With TM, we obtain for RhPd5 in P4/mmm (-3% biaxial strain in the (100) plane) a computed band gap E_g of 0.0 eV.
Calculations on L12 trinickel aluminide (-0.8% biaxial strain in the (001) plane) with r²SCAN+rVV10 yield a density of states N(E) averaged over approximately E_F ± 0.2 eV of 0.546 states/eV per atom, a ⟨v_F⟩ of 3.196 10⁵ m/s, a spin polarization near E_F of -62.04 %, a max. atomic spin moment m_s of 0.348 Bohr magnetons, an E(ε) − E(0) of 1.119 meV per atom and a direction-averaged in-plane stress σ_ip (positive for tension) of -2.094 GPa. Experiment gives unstrained Ni3Al (cubic Cu3Au type (L1_2), Pm-3m) an ordered moment of 0.075 μB (for Ni, magnetisation).